Calculated properties

When rock-salt CsCl is calculated with HSE06@PBE, the calculated band gap is 6.29 eV. In experiments on CsCl (Pm-3m), the band gap is 8.3 eV.
When LaYO₃ (lanthanum yttrium oxide) (#156) (external pressure of 3 GPa) is calculated with DFT (r2SCAN), the CBM effective mass is 0.98 m_e.
We ran PBEsol+D3(BJ) on InP (indium phosphide) (external pressure of 2 GPa) and found that its harmonic mean of the directional hole effective masses is 0.148 m_e. In experiments on InP (F-43m) at ambient pressure, the hole mass is 0.4 m_e (averaged).
We ran SevenNet-0 (machine-learned potential) on intermetallic TaCoNiAl (#99) and found that its cell volume per atom is 12.9 Å³ per atom.
We ran rSCAN on YAlN₂ (yttrium aluminum nitride) (#156) and found that its CBM effective mass is 0.27 m_e.
We ran DFT (PBEsol) on wurtzite BP and found that its cell volume per atom is 11.5 Å³ per atom. In the lab, BP (F-43m) shows a volume of 11.77 Å³/atom (diffraction).
We ran MACE-MPA-0 (machine-learned potential) on D022 VAl₃ (uniaxial [110] strain of -2.4%, laterally clamped) (remark: without LO-TO splitting) and found that its highest-frequency Γ mode without LO–TO splitting is 369 1/cm.
We ran PET-MAD-S 1.6 (machine-learned potential) on Li (#229) ((001) plane strained biaxially by -4.5%) and found that its cell volume per atom is 21.5 Å³ per atom. As measured, unstrained Li (Im-3m) has a volume of 21.05 Å³/atom (20 K, diffraction).
When RbYTe₂ (rubidium yttrium telluride) (#166) is calculated with DFT (PBEsol), the compression modulus is 30 GPa.
When rock-salt RbBr (#225) (external pressure of 4.5 GPa) is calculated with DFT (PBEsol), the lattice parameter along the a axis is 6.417 angstrom, the density ρ is 4.157 g/cc, the avg. NN distance r_NN is 3.208 angstrom, the minimum distance from Br to its nearest neighbors is 3.208 angstrom, the distance from Br to its farthest first-shell neighbor is 3.208 angstrom and the relative volume change is -17.70 %. Experiment gives RbBr (Fm-3m) at ambient pressure a = 6.891 Å (293 K, X-ray back-reflection). Experiment gives RbBr (face-centred cubic, Fm-3m) at ambient pressure a density of 3.35 g/cm³.
When alpha-quartz SiO2 (P3121) (-1.5% biaxial strain in the (0001) plane) is calculated with HSE06@PBE, the calculated smallest direct gap is 8.033 eV. In the lab, unstrained SiO2 (P42/mnm) shows an optical gap of 8.75 eV (single crystal, 290 K, optical absorption threshold).
We ran DFT (PBEsol) on layered LiCoO2 (R-3m) (-2% biaxial strain in the (10-10) plane) (remark: doubtful) and found that its lattice strain perpendicular to the (10-10) planes is 1.081 %.